Computed values

compound, space group, system, method, remark, result, experiment
gallium monotelluride, -, "two-dimensional crystal, +1.5% uniaxial strain along the shortest lattice vector", rSCAN, -, E_vac − E_CBM 3.87 eV, -
ZrIr2, "Fd-3m, No. 227", -, PET-OMAD-S (machine-learned potential), -, lowest zone-center optical phonon frequency (negative if imaginary) -89.95 cm^-1, -
Co4SnGe, "P-6m2, No. 187", -, LAK, -, DOS near E_F (about ±0.2 eV) 1.026 states/eV per atom; degree of spin polarisation around E_F -76.80 %; highest spin moment of any atom 1.865 Bohr magnetons, -
HgBe2SeTe2, "I-4m2, No. 119", -, DFT-PBE, -, directional harmonic mean hole mass ⟨1/m_h*⟩⁻¹ 0.206 m₀; VRH shear modulus G 27.10 GPa; Young's modulus (Voigt–Reuss–Hill average) 69.29 GPa; c11 91.35 GPa; c12 22.97 GPa, -
MoRe6Co, "P-6m2, No. 187", (11-20) plane strained biaxially by +1%, DFT-PBEsol, -, E_strained − E_unstrained 5.259 meV/atom; average in-plane stress (tensile positive) 5.898 GPa, -
wurtzite indium monophosphide, -, under 0.5 GPa, PBE+SOC, -, theoretical energy band gap 0.50 eV, "InP (P63mc): band gap 1.42 eV (nanostructure, 300 K, photoluminescence)"
Pb2AlNbO6, "Pmm2, No. 25", -, DFT-PBEsol, -, directional harmonic mean hole mass ⟨1/m_h*⟩⁻¹ 0.460 m₀, -
MoSSe, "P6_3mc, No. 186", (0001) plane strained biaxially by +0.8%, GFN1-xTB (tight binding), doubtful: it relaxed to a cell whose proportions differ from the given one's by over 8%, E_strained − E_unstrained 1.284 meV/atom; average in-plane stress (tensile positive) 1.327 GPa, -
Pb3S2Se, "I4/mmm, No. 139", (001) plane strained biaxially by +0.5%, DFT-PBEsol, -, lowest zone-center optical phonon frequency (negative if imaginary) 20.19 cm^-1, -
Ta3VO10, "Amm2, No. 38", under +1.5% shear between [001] and [100], DFT-PBEsol, -, theoretical E_g^dir 2.001 eV, -
In2GaAl3N6, "Cm, No. 8", -, DFT-PBEsol, -, formation energy -0.83 eV atom⁻¹, -
In3GaN4, "P3m1, No. 156", uniaxial strain ε = -1.6% along [0001], DFT-PBE, -, cell volume per atom 14.9 Å^3/atom, -
iron palladium, "R-3m, No. 166", under 3 GPa, DFT-PBEsol, -, length of lattice vector a 2.662 Å; lattice parameter c 12.84 Å; mass per unit volume 10.26 g/cm³; avg. NN distance r_NN 2.634 Å; average nearest-neighbor distance at the 12-coordinate Fe site 2.648 Å, -
Ag6PAs, "P4/mmm, No. 123", -, DFT-PBE, -, cell volume per atom 17.6 Å^3/atom, -
Cu2O, Pn-3m, "+2.4% biaxial strain in the (111) plane, other dimensions held", revPBE+D3, without LO-TO splitting, highest phonon wavenumber at q = 0 (without LO–TO splitting) 572 cm^-1, "unstrained Cu2O (cuprite, Pn-3m): highest zone-centre phonon 605 cm⁻¹ (single crystal, infrared reflectance with Kramers-Kronig transformation)"
Pb3Zr2O7, "I4/mmm, No. 139", under 3 GPa, revPBE, -, theoretical energy band gap 2.17 eV, -
Ti4S7Te, "Pm, No. 6", -, DFT (LDA), -, DOS near E_F (about ±0.4 eV) 0.493 states/eV per atom, -
GaAlAsSb, "P3m1, No. 156", -, DFT-PBEsol, -, lowest zone-center optical phonon frequency (negative if imaginary) 44.84 cm^-1, -
In3GaSb4, R3m, -, PET-OMat-S (machine-learned potential), -, cell volume per atom 35.0 Å^3/atom, -
FeCo2Ni, "P4/mmm, No. 123", -, DFT-PBE, -, net spin moment 1.64 μB/atom, -
Gd2Ni3Ga2, "Pmma, No. 51", -, PBE+U, -, net spin moment 2.08 μB/atom, -
BaPbZr2O6, Pmm2, -, SevenNet-l3i5 (machine-learned potential), -, formation energy -2.82 eV atom⁻¹, -
Hg2SSe, "P3m1, No. 156", uniaxial strain ε = +2% along [0001], DFT (r2SCAN), -, E_strained − E_unstrained 2.077 meV/atom; stress along the uniaxial loading direction (positive for tension) 1.243 GPa, -
rock-salt indium mononitride, "Fm-3m, No. 225", (001) plane strained biaxially by -1.5%, MACE-MPA-0 (machine-learned potential), -, lowest zone-center optical phonon frequency (negative if imaginary) 134.8 cm^-1, -